compound & symmetry & theory & result & expt. \\
\hline
tetragonal BaO2 & I4/mmm & DFT (r2SCAN) & barium phonon band centre 103 cm-1; oxygen phonon band centre 324 cm-1 & - \\
TiVF$_{6}$ & R$\bar{3}$, #148 & r2SCAN+U & titanium phonon band centre 363 cm-1; vanadium phonon band centre 274 cm-1; fluorine phonon band centre 293 cm-1 & - \\
BaPtSbO6 & P312 & DFT (r2SCAN) & barium phonon band centre 88 cm-1; platinum phonon band centre 191 cm-1; antimony phonon band centre 213 cm-1; oxygen phonon band centre 435 cm-1 & - \\
Ni2In-type Zr$_{2}$Al & - & DFT (r2SCAN) & zirconium phonon band centre 143 cm-1; aluminum phonon band centre 261 cm-1 & - \\
Y2MoO5 & Pnma & r2SCAN+U & yttrium phonon band centre 199 cm-1; molybdenum phonon band centre 252 cm-1; oxygen phonon band centre 432 cm-1 & - \\
CaGeS$_{2}$ & Pmc2$_{1}$, #26 & DFT (r2SCAN) & calcium phonon band centre 163 cm-1; germanium phonon band centre 142 cm-1; sulfur phonon band centre 216 cm-1 & - \\
Bi$_{8}$Te$_{3}$ & R$\bar{3}$m, #166 & r2SCAN+rVV10 & bismuth phonon band centre 72 cm-1; tellurium phonon band centre 88 cm-1 & - \\
CaAgBi & P6$_{3}$mc, #186 & r2SCAN+rVV10 & mean phonon frequency 106 cm-1; Debye temperature Θ$_{D}$ based on the mean phonon frequency ⟨ω⟩ 203 K; widest phononic band gap 0 cm-1; zero-point energy (ZPE) 19.7 meV atom⁻¹; specific heat at constant volume at 298 K 0.204 J/(g K) & Debye temperature = 185 K (single crystal, calorimetric, low-temperature Cp/T fit with T^3 and T^5 terms) \\
PdPtS$_{2}$ & Pmmm, #47 & DFT (r2SCAN) & mean phonon frequency 243 cm-1; Debye temperature Θ$_{D}$ based on the mean phonon frequency ⟨ω⟩ 465 K; widest phononic band gap 72 cm-1; zero-point energy (ZPE) 45.1 meV atom⁻¹; specific heat at constant volume at 298 K 0.238 J/(g K) & - \\
Zr$_{6}$O & P$\bar{3}$1m, #162 & DFT (r2SCAN) & zirconium phonon band centre 150 cm-1; oxygen phonon band centre 386 cm-1 & - \\
CrGa$_{4}$ & Im$\bar{3}$m, #229 & DFT (r2SCAN) & chromium phonon band centre 317 cm-1; gallium phonon band centre 156 cm-1 & - \\
Fe$_{5}$O$_{8}$ & C2/m, #12 & r2SCAN+U & iron phonon band centre 254 cm-1; oxygen phonon band centre 433 cm-1 & - \\
Ge$_{2}$TeS & P2$_{1}$/m, #11 & DFT (r2SCAN) & germanium phonon band centre 111 cm-1; tellurium phonon band centre 91 cm-1; sulfur phonon band centre 195 cm-1 & - \\
TbFe2B2 & I4/mmm & DFT (r2SCAN) & terbium phonon band centre 116 cm-1; iron phonon band centre 254 cm-1; boron phonon band centre 462 cm-1 & - \\
Ni$_{9}$O$_{10}$ & P$\bar{1}$, #2 & r2SCAN+U & nickel phonon band centre 244 cm-1; oxygen phonon band centre 430 cm-1 & - \\
BaCaMgBi$_{2}$ & Cmc2$_{1}$, #36 & r2SCAN+rVV10 & barium phonon band centre 74 cm-1; calcium phonon band centre 154 cm-1; magnesium phonon band centre 207 cm-1; bismuth phonon band centre 71 cm-1 & - \\
BiTeCl (bismuth tellurochloride) & P6$_{3}$mc, #186 & r2SCAN+rVV10 & bismuth phonon band centre 77 cm-1; tellurium phonon band centre 103 cm-1; chlorine phonon band centre 126 cm-1 & - \\
K5Te3 & I4/m & r2SCAN+rVV10 & potassium phonon band centre 104 cm-1; tellurium phonon band centre 71 cm-1 & - \\
MgHfO$_{3}$ (magnesium hafnate) & R3c, #161 & DFT (r2SCAN) & magnesium phonon band centre 325 cm-1; hafnium phonon band centre 163 cm-1; oxygen phonon band centre 450 cm-1 & - \\
TbGa$_{3}$ & P6$_{3}$/mmc, #194 & DFT (r2SCAN) & terbium phonon band centre 102 cm-1; gallium phonon band centre 140 cm-1 & - \\
Sr$_{5}$Bi$_{3}$ & P6$_{3}$/mcm, #193 & r2SCAN+rVV10 & strontium phonon band centre 95 cm-1; bismuth phonon band centre 68 cm-1 & - \\
pyr-iron(III) fluoride & - & r2SCAN+U & iron phonon band centre 279 cm-1; fluorine phonon band centre 300 cm-1 & - \\
monoclinic cesium bisulfate & - & DFT (r2SCAN) & cesium phonon band centre 57 cm-1; hydrogen phonon band centre 1629 cm-1; sulfur phonon band centre 666 cm-1; oxygen phonon band centre 485 cm-1 & - \\
InAl$_{2}$Sb$_{3}$ & Cc, #9 & r2SCAN+rVV10 & indium phonon band centre 117 cm-1; aluminum phonon band centre 275 cm-1; antimony phonon band centre 122 cm-1 & - \\